crystal  space group  system  theory  remark  result  lab value
KLaSn2O6  P4/mmm  -1.2% uniaxial strain along [100]  HSE06@PBE  -  calculated smallest valence-to-conduction band gap at the same k-point 3.833 eV  -
Y3Ge7  Cmmm  +1.2% biaxial strain in the (001) plane  PET-OMat-S (machine-learned potential)  -  atomic volume 21 Å³/atom  -
Co3 Fe2 Pd4  C2/m  -  EAM (force field)  -  K0 184 GPa  -
Ta3VC2P2  P-3m1  -  PET-MAD-S 1.6 (machine-learned potential)  -  frequency of the lowest Γ-point optical mode (negative values denote imaginary frequencies) 53.46 cm^-1  -
SnH4  C2/c  -  PBEsol+SOC  -  calculated energy band gap 4.6 eV  -
Cd1 Cu4 Hf1  F-43m  -  PBEsol  -  atomic volume 14 Å³/atom  -
La1 Ru1 Si2  Cmcm  -  SevenNet-0 (machine-learned potential)  -  shear modulus (VRH average) 36.37 GPa; E_VRH 97.55 GPa; Hill-averaged Poisson ratio 0.341; speed of sound (longitudinal, polycrystalline) 4.848 km s⁻¹; polycrystalline transverse sound velocity 2.380 km s⁻¹; Debye temperature from elastic wave velocities 297.4 K  -
Ti3Si5C8  P3m1  -  PBEsol  doubtful  reciprocal of the direction-averaged inverse hole effective mass 0.880 m0  -
GaB3P2Sb2  Amm2  -  PBEsol  -  K0 103 GPa  -
Hg5SeTe4  I-4m2  -  Stillinger-Weber (force field)  -  frequency of the lowest Γ-point optical mode (negative values denote imaginary frequencies) 29.92 cm^-1  -
Ge1 Hf2 O8 Zr1  Cm  -  r2SCAN  -  density ρ 6.837 g/cm^3; mean nearest-neighbour distance 1.971 Å; lattice parameter along the a axis 11.05 Å; cell length b 3.927 Å; unit-cell edge length c 7.773 Å; lattice angle β of the conventional cell 110.8 °  -
Ga7 N2 P5  I-4m2  ε_[001] = +0.75%, uniaxial  HSE06  -  calculated smallest valence-to-conduction band gap at the same k-point 1.190 eV  -
Hg2 S1 Se1  R3m  R3m atomic arrangement with 25% mixed pairs  Stillinger-Weber (force field)  -  atomic volume 27 Å³/atom  -
C12H12S4  P21/c  3 GPa  HSE06+D3(BJ)  -  electron band mass 6.62 m0  -
ilmenite-type magnesium metatitanate  -  -  B3PW91  -  calculated smallest valence-to-conduction band gap at the same k-point 5.613 eV  band gap = 3.7 eV (geikielite)
Ir1 Pr1 Si1  P4/nmm  -  PBEsol  -  net magnetic moment μ 0.8 μB/atom  -
Co1 Fe1 Ta1 Ti1  F-43m  under biaxial strain of -2% in the (001) plane  PBEsol  -  orbital moment of the most magnetic element 0.053 Bohr magnetons; strain energy Es 11.21 meV per atom; average in-plane stress (tensile positive) -5.690 GPa  -
Ca1 Fe1 N3  Cmcm  -  LDA  doubtful: it includes the strain energy of another functional's geometry  E_form -0.8 eV/atom  -
manganese diselenide  P-3m1  up-up-down magnetic order  LDA+SOC  -  maximum local spin moment 2.579 Bohr magnetons; maximum magnitude of the site-projected orbital moment 0.036 Bohr magnetons; relative total energy (ferromagnetic start = 0) 12.72 meV per Mn atom  MnSe2 (pyrite, Pa-3): ordered moment = 5 μB (for Mn)
Ge5 Si2  R3m  -  Tersoff (force field)  -  atomic volume 22 Å³/atom  -
Se1 Sn2 Te1  Cm  ε_[100] = +0.5%, uniaxial  r2SCAN+rVV10  -  lattice parameter along the a axis 12.03 Å; cell length b 4.322 Å; unit-cell edge length c 4.634 Å; density ρ 6.122 g/cm^3; mean nearest-neighbour distance 2.803 Å; minimum first-shell coordination distance d_min of Te 2.975 Å  -
aluminum  P6/mmm  -  EAM (force field)  -  atomic volume 18 Å³/atom  Al (Fm-3m): volume = 16.41 Å³/atom (diffraction)
Ir7 Zr1  Fm-3m  -  GFN1-xTB (tight binding)  -  shear modulus (VRH average) 94.97 GPa; E_VRH 240.9 GPa; elastic stiffness constant C11 269.6 GPa; elastic stiffness constant C12 125.0 GPa; elastic stiffness constant C44 114.0 GPa; Hill-averaged Poisson ratio 0.268  -
As2 Ga6 In1 P5  R3m  -  PBEsol  -  atomic volume 22 Å³/atom  -
Au2 Cu9 Ni3 Pt1  Cm  -  HISS  -  calculated energy band gap 0.0 eV  -
copper(I) dicyanamide  Cmcm  ε_[001] = -2%, uniaxial  r2SCAN+D3(BJ)  doubtful  reciprocal of the direction-averaged inverse hole effective mass 1.272 m0  -
Mn3 Ni1 Si4 Y2  P-4m2  -  SevenNet-l3i5 (machine-learned potential)  -  shear modulus (VRH average) 59.92 GPa; E_VRH 154.3 GPa; elastic stiffness constant C11 193.0 GPa; elastic stiffness constant C12 89.60 GPa; elastic stiffness constant C13 89.79 GPa; elastic stiffness constant C33 168.8 GPa  -
Ba1 Eu1 Ir1 Zn6  P3m1  -  PBEsol  -  E_form -0.2 eV/atom  -
Co1 Pd2  Immm  +2.25% equibiaxial strain in (001), other strain components zero  r2SCAN  -  D(E) averaged from about 0.2 eV below to about 0.2 eV above EF 0.608 states/eV per atom; average Fermi velocity 4.948 10⁵ m/s; degree of spin polarisation around EF -58.25 %; maximum local spin moment 2.284 Bohr magnetons; strain energy Es 16.23 meV per atom; average in-plane stress (tensile positive) 7.912 GPa  -
Ag1 Al1 Ni1 Ta1  F-43m  -  MACE-MPA-0 (machine-learned potential)  -  elastic stiffness constant C11 157.8 GPa; elastic stiffness constant C12 162.8 GPa; elastic stiffness constant C44 59.36 GPa  -
Cu1 Pd7  Fm-3m  -  GFN1-xTB (tight binding)  without LO-TO splitting  ω_max(Γ) 202 cm^-1  -
O1 Sc3 Ti1  Pm-3m  -  SevenNet-l3i5 (machine-learned potential)  not the ground state  K0 95 GPa  -